{"formula": "tetragonal GeO2", "sg": "I-4, No. 82", "experimental value": "GeO2 (P42/mnm): volume = 9.26 Å³/atom (diffraction)", "xc": "HSE06", "volume [Å³/atom]": 17.6}